First-principles data

PBEsol run on Hf4RhZn [P4/mmm] finished: average volume per atom = 18.6 Å³ per atom
HSE06 run on BaPdAgSnGe [Imm2] finished: average volume per atom = 24.0 Å³ per atom
r²SCAN run on GaAl₅N₆ [#156] finished: average volume per atom = 10.6 Å³ per atom
r²SCAN run on CdHg₂Zn₃Se₆ [#156] finished: average volume per atom = 25.9 Å³ per atom
HSE06 run on Ti2AlC [R-3m] finished: average volume per atom = 13.8 Å³ per atom
PET-OMat-S+D3(BJ) (machine-learned potential) run on Ga₂O₃ [#148], under an applied pressure of 3 GPa finished: average volume per atom = 10.2 Å³ per atom; vs measured: Ga2O3 (C2/m) at ambient pressure: volume 10.44 Å³/atom (273 K, diffraction)
MACE-MPA-0 (machine-learned potential) run on IrRhZnGa [#216], biaxially strained by -1.5% in the (110) plane finished: average volume per atom = 13.7 Å³ per atom
TM run on Al₂Si₂O₇ [#12] finished: average volume per atom = 9.8 Å³ per atom
r²SCAN run on ordered Sc₀.₅Al₀.₅N [#141], under an applied pressure of 8 GPa finished: average volume per atom = 9.7 Å³ per atom
r²SCAN run on SrZrO₃ [#161] (remark: doubtful) finished: average volume per atom = 13.9 Å³ per atom; vs measured: SrZrO3 (Pnma): volume 13.79 Å³/atom (diffraction)
BEEF-vdW run on CsCaP [#129], biaxially strained by +1% in the (001) plane finished: average volume per atom = 36.3 Å³ per atom
MS-B86bl run on Zr₄AlAsN₂ [#187] finished: average volume per atom = 16.2 Å³ per atom
PET-OMat-S (machine-learned potential) run on SrMgAu₂Zn₂ [#164] finished: average volume per atom = 21.5 Å³ per atom
r²SCAN run on YScAlN3 [P3m1], +1.6% uniaxial strain along [1-100] finished: average volume per atom = 11.5 Å³ per atom
HISS run on Pt₂Cu₃ [#166] finished: average volume per atom = 13.4 Å³ per atom
r2SCAN+rVV10 run on Al₄AsS₃ [#139], uniaxially strained by +2.4% along [001] finished: average volume per atom = 17.4 Å³ per atom
r²SCAN run on Ga₂Al₅As₂Sb₅ [#160], uniaxially strained by +1.2% along [0001] finished: average volume per atom = 27.6 Å³ per atom
HSE06 run on PbAg₂S₂ [#164] finished: average volume per atom = 22.4 Å³ per atom
PET-OMat-S (machine-learned potential) run on chalcopyrite CuBSe2 [I-42d] finished: average volume per atom = 17.2 Å³ per atom
PBE0 run on HgTe [#136] finished: average volume per atom = 37.1 Å³ per atom; vs measured: HgTe (F-43m): volume 33.70 Å³/atom (diffraction)
vdW-DF-cx run on CdSe [Fm-3m], +2.4% biaxial strain in the (110) plane finished: average volume per atom = 23.4 Å³ per atom; vs measured: unstrained CdSe (P63mc): volume 28.05 Å³/atom (diffraction)
LDA run on K₂AlTlTe₄ [#121] finished: average volume per atom = 31.3 Å³ per atom
r2SCAN-L run on Zr₃Cu [#123] finished: average volume per atom = 20.3 Å³ per atom
BLYP run on ordered Mg₀.₂Cd₀.₂Zn₀.₆Te [#160] finished: average volume per atom = 34.2 Å³ per atom